Simulation summary

We ran WC on CoCu2Ga in P4mm and found that its density of electronic states g(E) within roughly 0.2 eV on either side of the Fermi level is 0.524 states/eV per atom, its avg. Fermi velocity v_F is 3.811 10⁵ m/s, its spin polarisation near the Fermi level is 11.51 % and its highest spin moment of any atom is 0.295 μB.

When orthorhombic Fe4Co3Pd in Cmmm is calculated with MACE-MPA-0 (machine-learned potential) (remark: without LO-TO splitting), the highest optical phonon frequency at Γ is 261 cm⁻¹.

When trigonal Si6GeSn5 in P3m1 (-3% biaxial strain in the (0001) plane) is calculated with GFN1-xTB (tight binding), the atomic volume is 25.5 Å³/atom.

When tetragonal Pb2SSe in P4/mmm (-2.4% biaxial strain in the (001) plane) is calculated with SCAN, the atomic volume is 26.6 Å³/atom.

We ran r²SCAN on rhombohedral NaNbN2 in R-3m (-1% uniaxial strain along [1-100]) and found that its strain energy is 1.571 meV atom⁻¹ and its σ (uniaxial, tension positive) is -4.084 GPa.

We ran HSE on rhombohedral Bi2O3 in R-3c and found that its theoretical minimum direct energy gap is 3.539 eV. Experiment gives Bi2O3 (β, tetragonal, P-421c) a band gap of 2.58 eV.

When trigonal TiMo3Se4Te4 in P3m1 (+2% biaxial strain in the (0001) plane) is calculated with vdW-DF2, the density of electronic states g(E) within roughly 0.4 eV on either side of the Fermi level is 0.284 states/eV per atom.

We ran GGA-PBE on hexagonal WMoCo6 in P-6m2 (+3% uniaxial strain along [11-20]) and found that its average transverse strain is -0.788 %.

We ran r²SCAN on stannite Cu2CdSnSe4 in I-42m and found that its formation energy per atom is -0.45 eV/atom.

We ran WC on trigonal Sr3Hf2SnO9 in P-3m1 and found that its theoretical minimum direct energy gap is 4.456 eV.

When hexagonal CrMoN2 in P-6m2 (on the lattice of TiMoN2) is calculated with GGA-PBEsol, the density of electronic states g(E) within roughly 0.2 eV on either side of the Fermi level is 0.704 states/eV per atom, the avg. Fermi velocity v_F is 2.394 10⁵ m/s, the spin polarisation near the Fermi level is 49.25 % and the highest spin moment of any atom is 1.057 μB.

When monoclinic CuInW2O8 in P2 (+2% uniaxial strain along [001], other dimensions held) is calculated with GGA-PBEsol (remark: doubtful), the electron effective mass m* is 2.16 m0.

We ran PBE+D3(BJ) on TaSSe in P63mc and found that its incompressibility is 55 GPa.

We ran EAM (force field) on rhombohedral AlCu in R-3m (+0.5% uniaxial strain along [0001]) and found that its strain energy is 0.206 meV atom⁻¹ and its σ (uniaxial, tension positive) is 1.017 GPa.

When monoclinic Fe2GaP in P2_1 is calculated with GGA-PBE, the a-axis length is 4.569 Å, the lattice parameter b is 4.553 Å, the unit cell dimension c is 4.584 Å, the theoretical density is 7.415 g/cm^3, the mean nearest-neighbour distance is 2.262 Å and the conventional-cell β is 94.01 deg.

When rhombohedral TaNbC2 in R-3m (+2.25% biaxial strain in the (0001) plane) is calculated with PET-MAD-S 1.6 (machine-learned potential), the strain energy is 12.04 meV atom⁻¹ and the mean in-plane normal stress in the tension-positive convention is 8.021 GPa.

When monoclinic Li2VCrO4 in C2/m is calculated with GGA-PBE, the net magnetization is 0.00 μB/atom.

We ran RPBE on tetragonal RuNiCuAl in P4mm (-2% uniaxial strain along [001]) and found that its theoretical bandgap energy is 0.00 eV.

We ran GGA-PBEsol on ScYN2 in I41/amd and found that its atomic volume is 12.8 Å³/atom.

We ran EAM (force field) on rhombohedral Fe2CoNi2 in R-3m and found that its VRH shear modulus G is 54.40 GPa, its modulus of elasticity (Hill average) is 145.9 GPa, its C11 is 271.1 GPa, its C12 is 110.0 GPa, its C13 is 78.48 GPa and its C33 is 298.3 GPa.

We ran GGA-PBEsol on trigonal Ta2WCrP4 in P3m1 and found that its formation energy per atom is -0.75 eV/atom.

When orthorhombic PbSnO3 in Pnma is calculated with GGA-PBEsol, the atomic volume is 13.5 Å³/atom. In the lab, PbSnO3 (Fd-3m) shows a volume of 15.39 Å³/atom (diffraction).

When monoclinic Ta3NbC2 in P2_1/m is calculated with MACE-MPA-0 (machine-learned potential), the formation energy per atom is -0.61 eV/atom.

When a two-dimensional (2D) nanosheet of Hf2ZrS6 is calculated with rev-vdW-DF2, the harmonic mean of the directional hole effective masses is 0.255 m0.